With PET-OMAD-S (machine-learned potential), we obtain for cubic GaAl3Au4Mg4 [P-43m] a volume of 19.7 Å³/atom. With GGA-PBEsol, we obtain for tetragonal AlHg2CuS4 [I-4] a volume of 21.3 Å³/atom. Calculations on NbGa [Cmcm] with r²SCAN+SOC yield a volume of 16.5 Å³/atom. Calculations on hexagonal NbTi2C2Si [P6_3mc] with rSCAN yield a volume of 12.2 Å³/atom. With MACE-MPA-0 (machine-learned potential), we obtain for orthorhombic Ti6C [Cmmm] a volume of 15.4 Å³/atom. With GGA-PBEsol, we obtain for tetragonal ZnZrMg [P4/nmm] (+3.6% equibiaxial strain in (001)) a volume of 19.2 Å³/atom. With TPSS, we obtain for white tin (Sn) (-3.6% uniaxial deformation along [100]) a volume of 27.6 Å³/atom. In experiments on unstrained Sn (I41/amd), the volume is 27.05 Å³/atom (diffraction). Calculations on orthorhombic Cu2BaGeSe4 [I222] with LDA yield a volume of 23.9 Å³/atom. With vdW-DF2, we obtain for trigonal Ga6N2P3As [P3m1] a volume of 19.6 Å³/atom. Calculations on rhombohedral MoTaCN [R3m] with GGA-PBEsol yield a volume of 10.6 Å³/atom. Calculations on Zr2Pt3Al [R-3m] with HSE06 yield a volume of 16.9 Å³/atom. With AM05, we obtain for trigonal Al9RhMo2 [P312] a volume of 14.8 Å³/atom. Calculations on tetragonal NaRbBr2 [P4/nmm] with HSE06 yield a volume of 37.8 Å³/atom. With rev-vdW-DF2, we obtain for orthorhombic Al2Ru [Fddd] (-0.5% equibiaxial strain in (100)) a volume of 13.9 Å³/atom. Calculations on Cu3Ir4Pb2 [P-3m1] with HSE06 yield a volume of 15.3 Å³/atom. Calculations on In6BiSb2Te2Se [C2/m] with PET-MAD-S 1.6 (machine-learned potential) yield a volume of 28.6 Å³/atom. With PET-OMAD-S (machine-learned potential), we obtain for TiOsIrIn [F-43m] a volume of 15.4 Å³/atom. Calculations on cubic RhSi2 [Fm-3m] with LDA yield a volume of 14.8 Å³/atom. Calculations on cubic InAu3 [Pm-3m] with GGA-PBEsol yield a volume of 17.9 Å³/atom. In the lab, InAu3 (Pmmn) shows a volume of 17.98 Å³/atom (diffraction). With BEEF-vdW, we obtain for KSbO2 [C2/c] a volume of 20.3 Å³/atom. Calculations on tetragonal SnAlCuTe4 [I-4] with MACE-MPA-0 (machine-learned potential) yield a volume of 32.2 Å³/atom. Calculations on orthorhombic CdZr3Rh2 [Fmmm] with mBEEF yield a volume of 21.2 Å³/atom. Calculations on tetragonal PtHfSr [P4/nmm] with r²SCAN yield a volume of 27.1 Å³/atom. Calculations on tetragonal In2CdSe4 [I422] with r²SCAN yield a volume of 27.0 Å³/atom. Calculations on rhombohedral Al2In2PAs3 [R3m] with GFN1-xTB (tight binding) yield a volume of 23.9 Å³/atom. With SG4, we obtain for trigonal K6O2S [P-31m] (at 1.5 gigapascals) a volume of 28.2 Å³/atom. With HSEsol, we obtain for orthorhombic SnAgZnBaGe [Imm2] a volume of 23.6 Å³/atom. Calculations on KSr2InBr6 [R3] with HSE06 yield a volume of 39.6 Å³/atom. With PET-MAD-S 1.6 (machine-learned potential), we obtain for K2Ag2TiS4 [C222] a volume of 25.3 Å³/atom. With r²SCAN+D3(BJ), we obtain for monoclinic ZnNbI4 [C2/m] a volume of 31.7 Å³/atom. With HISS, we obtain for ScZr2MgN [P4/mmm] (+2.4% biaxial strain in the (001) plane) a volume of 18.7 Å³/atom. With CHGNet 0.3.0+D3(BJ) (machine-learned potential), we obtain for gamma-InSe [R3m] a volume of 29.1 Å³/atom.